beta-indium(III) selenide (R-3m) was studied in rev-vdW-DF2, where its volume per atom equals 25 A^3/atom. When it is measured, the volume is 27.85 Å³/atom (diffraction). Within SevenNet-l3i5 (machine-learned potential), Sn2Ge2Si3 (R3m) (remark: without LO-TO splitting) is found to have a maximum zone-center phonon frequency (no LO-TO splitting) of 408 cm-1. Within r²SCAN-L, Al2BN2Sb (P3m1) is found to have a volume per atom of 13 A^3/atom. Within r2SCAN meta-GGA, Re4Cr3 (I4/mmm) is found to have a volume per atom of 13 A^3/atom.